Calculated properties

We ran DFT-PBE on Li<sub>5</sub>MnO<sub>3</sub> [#12] and found that its mean atomic volume is 9.4 Å³ per atom.
We ran DFT-PBE on α-NaFeO<sub>2</sub> and found that its mean atomic volume is 10.9 Å³ per atom. Experimentally, NaFeO2 (Pna21) has a volume of 13.60 Å³/atom (diffraction).
When SrCu<sub>2</sub>Si<sub>2</sub> [#139] is calculated with DFT-PBE, the mean atomic volume is 17.6 Å³ per atom. Experiment gives it a volume of 17.64 Å³/atom (diffraction).
When fergusonite GdNbO<sub>4</sub> is calculated with r2SCAN+rVV10, the mean atomic volume is 12.6 Å³ per atom.
We ran DFT-r2SCAN on Li2CdSiO4 [I-42m] and found that its mean atomic volume is 10.7 Å³ per atom. In experiments on Li2CdSiO4 (Pnma), the volume is 11.11 Å³/atom (diffraction).
We ran DFT-r2SCAN on AgAuF<sub>4</sub> [#124] and found that its mean atomic volume is 15.1 Å³ per atom. When AgAuF4 (I4/mcm) is measured, the volume is 15.12 Å³/atom (diffraction).
When Ba3MnAsF5 [P4/nmm] is calculated with r2SCAN+U, the mean atomic volume is 20.8 Å³ per atom.
When RhPtAg<sub>2</sub>Cd<sub>4</sub> [#123] is calculated with r2SCAN+rVV10, the mean atomic volume is 17.2 Å³ per atom.
We ran r2SCAN+rVV10 on Bi<sub>2</sub>CuCoO<sub>6</sub> [#146] and found that its mean atomic volume is 11.3 Å³ per atom.
When KBa<sub>2</sub>Br<sub>5</sub> [#140] is calculated with r2SCAN+rVV10, the mean atomic volume is 34.2 Å³ per atom.
When NiCo2VS4 [P-42m] is calculated with DFT-r2SCAN, the mean atomic volume is 18.4 Å³ per atom.
When LaBi<sub>3</sub>Fe<sub>4</sub>O<sub>12</sub> [#6] is calculated with DFT-r2SCAN, the mean atomic volume is 12.0 Å³ per atom.
When K<sub>2</sub>Mn(SeO<sub>3</sub>)<sub>2</sub> [#166] is calculated with r2SCAN+U, the mean atomic volume is 15.4 Å³ per atom. In the lab, it shows a volume of 15.45 Å³/atom (diffraction).
We ran DFT-PBE on AgAlI4 [I-4] and found that its mean atomic volume is 44.9 Å³ per atom.
We ran DFT-PBE on B<sub>3</sub>P<sub>3</sub>N<sub>8</sub> [#174] and found that its mean atomic volume is 8.5 Å³ per atom.
When cubic double perovskite Cs₂NaBiI₆ is calculated with DFT-PBE, the mean atomic volume is 49.1 Å³ per atom.
We ran r2SCAN+rVV10 on K<sub>2</sub>SbF<sub>5</sub> [#63] and found that its mean atomic volume is 16.2 Å³ per atom. Experimentally, it has a volume of 17.45 Å³/atom (diffraction).
We ran DFT-PBE on half-Heusler HfRhAs and found that its mean atomic volume is 18.8 Å³ per atom.
When AgF [#194] is calculated with DFT-r2SCAN, the mean atomic volume is 14.3 Å³ per atom. In experiments on AgF (Fm-3m), the volume is 14.89 Å³/atom (diffraction).
When Na<sub>2</sub>MgIn<sub>2</sub>S<sub>5</sub> [#160] is calculated with DFT-r2SCAN, the mean atomic volume is 20.6 Å³ per atom.
We ran DFT-r2SCAN on BaSr<sub>2</sub>Zr<sub>2</sub>O<sub>7</sub> [#139] and found that its mean atomic volume is 15.3 Å³ per atom.
When Ba<sub>2</sub>FeGeO<sub>6</sub> [#166] is calculated with r2SCAN+U, the mean atomic volume is 13.1 Å³ per atom.
When Cs<sub>3</sub>Pb<sub>2</sub>F<sub>9</sub> [#160] is calculated with r2SCAN+rVV10, the mean atomic volume is 20.3 Å³ per atom.
We ran r2SCAN+rVV10 on RbAgCdSe<sub>2</sub> [#119] and found that its mean atomic volume is 26.8 Å³ per atom.